Simulation summary

We ran MACE-MPA-0 (machine-learned potential) on Ga4Al3PAs6 in R3m and found that its energy of formation is -0.42 eV/atom.
When Mg2SiSe4 in Fd-3m is calculated with OFR2, the volume is 21.7 Å³/atom.
In the lab, SnO2 (P42/mnm) shows a volume of 11.91 Å³/atom (diffraction). We ran PBEsol on SnO2 in Ama2 and found that its volume is 22.4 Å³/atom.
When PbS2 in I4/mcm (+3.6% [100] uniaxial strain, lateral dimensions fixed) is calculated with HSE06, the mean distance to the nearest neighbour is 2.418 Å, the shortest distance from S to its first shell of neighbours is 2.078 Å and the longest distance from S to its first shell of neighbours is 2.078 Å.
We ran rVV10 on HfS2 in P63mc and found that its calculated smallest direct gap is 1.859 eV.
When SnGeSe4 in I-4 is calculated with PET-OMat-S (machine-learned potential), the energy of formation is -0.29 eV/atom.
When Cu3Sn in P63/mmc (-1% biaxial strain in the (0001) plane) is calculated with r2SCAN (remark: doubtful), the density of states within about 0.2 eV of the Fermi level is 0.282 states/eV per atom and the energy relative to the unstrained cell is 1.804 meV/atom.
When AuPd2Sn2Sb in R-3m (on the lattice of AuIn2Sn2Sb) is calculated with rMS-RPBEl, the calculated band gap is 0.00 eV.
We ran r2SCAN on Ba4Mg in I4/m and found that its density is 3.388 g/cm³, its mean distance to the nearest neighbour is 3.742 Å, its lattice constant a is 11.24 Å, its lattice constant c is 4.450 Å and its mean distance from the Mg site to its 8 nearest neighbours is 3.742 Å.
We ran PBEsol on Na2Te5 in C2/m and found that its density of states within about 0.2 eV of the Fermi level is 0.148 states/eV per atom.
We ran PET-OMat-S (machine-learned potential) on AlZn3 in R-3m and found that its energy of formation is 0.02 eV/atom.
We ran LDA on PbCd2SeTe2 in Cm and found that its mean electron mass is 0.32 m_e.
We ran PBEsol on La2Ni4ZnGe3 in P-4m2 (remark: without LO-TO splitting) and found that its top optical phonon is 238 cm-1.
When WSi in P4/nmm (+2% [100] uniaxial strain, lateral dimensions fixed) is calculated with PET-OMAD-S (machine-learned potential), the energy relative to the unstrained cell is 5.486 meV/atom and the uniaxial stress, positive in tension is 6.260 GPa.
When TiCoSi in P-62m (+1.2% [11-20] uniaxial strain) is calculated with OFR2, the density of states within about 0.2 eV of the Fermi level is 0.712 states/eV per atom, the energy relative to the unstrained cell is 1.388 meV/atom and the uniaxial stress, positive in tension is 3.048 GPa.
We ran LDA on CaPdPtGa2 in I-4m2 and found that its energy of formation is -0.81 eV/atom.
When Ca6S5Se in C2/m (-3% uniaxial strain along [100]) is calculated with PBEsol, the volume is 22.5 Å³/atom.
When Ag5Cu in P4/mmm is calculated with r2SCAN, the lowest optical phonon at the zone centre (negative if imaginary) is 56.01 cm⁻¹.
We ran PBEsol on Ba2LuO3Cl in P4/nmm and found that its elastic Debye temperature is 291.7 K.
We ran HSE06 on InHCl in I4/mmm (at 2 GPa) and found that its calculated smallest direct gap is 3.366 eV.
When Hf4In2CO in P-3m1 is calculated with PET-OMat-S (machine-learned potential), the volume is 17.5 Å³/atom.
We ran LDA on NaCuF2 in R-3m and found that its calculated band gap is 1.89 eV.
We ran GLLB-SC on InGa3Te3S in P3m1 (at 0.5 GPa) and found that its calculated band gap is 1.02 eV.
We ran HSE06 on CdZn4Se4Te in R3m (at 0.5 GPa) and found that its calculated band gap is 0.68 eV.